First-principles data

HISS gives SnCdNa$_{2}$S$_{4}$ (I$\bar{4}$) (+2.25% shear deformation between [110] and [001]) a calculated smallest direct gap of 3.496 eV.
HSE06+D3(BJ) predicts that HfSSe (P3m1) (under 1 GPa pressure) has a calculated smallest direct gap of 1.759 eV.
r²SCAN predicts that Zn$_{3}$CdMgS$_{5}$ (R3m) (+1% biaxial strain parallel to (0001)) has a calculated smallest direct gap of 2.303 eV.
B3LYP predicts that ZnMgO$_{2}$ (P4/mmm) (+3% strain applied along the [110] axis) has a calculated smallest direct gap of 4.883 eV. In experiments on ZnMgO2 (alloy, P63mc), the band gap is 4.5 eV (film).
r²SCAN gives zinc-blende CdSe (F-43m) (-3% uniaxial strain along [110]) a calculated smallest direct gap of 0.937 eV. When unstrained CdSe (sphalerite, F-43m) is measured, the band gap is 1.7 eV (300 K, direct).
TPSSh predicts that PtSrAs$_{2}$O$_{8}$ (C2/m) has a calculated smallest direct gap of 2.883 eV.
HSE06 predicts that CaN2Sn (I-42d, tetragonal) has a calculated smallest direct gap of 2.396 eV and a directionally averaged hole effective mass (harmonic mean) of 0.889 m_0. Experimentally, CaN2Sn (R-3m) has a band gap of 2.3 eV (UV-vis diffuse reflectance).
r2SCAN+D3(BJ) predicts that Sn$_{3}$Ti$_{2}$S$_{7}$Se$_{3}$ (P3m1) has a calculated smallest direct gap of 0.436 eV.